compound	symmetry	case	experimental value	functional	result
CdCl2	No. 166	under biaxial strain of +1.5% in the (0001) plane	-	rev-vdW-DF2	lowest zone-center optical phonon frequency (negative if imaginary) 126.7 1/cm
ordered Mg0.5Zn0.5O	No. 160	under biaxial strain of -1.6% in the (0001) plane	Mg0.5Zn0.5O (alloy, P63mc): band gap 4.5 eV (film)	HSE06@PBE	calculated direct band gap 3.498 eV
SnGe4SeTe4	Cm	-1% biaxial strain in the (100) plane	-	rVV10	mean atomic volume 29.1 A^3/atom
BaO6SnSrZr	No. 216	under biaxial strain of -0.8% in the (001) plane	-	rigid-ion Morse (force field)	mean atomic volume 14.0 A^3/atom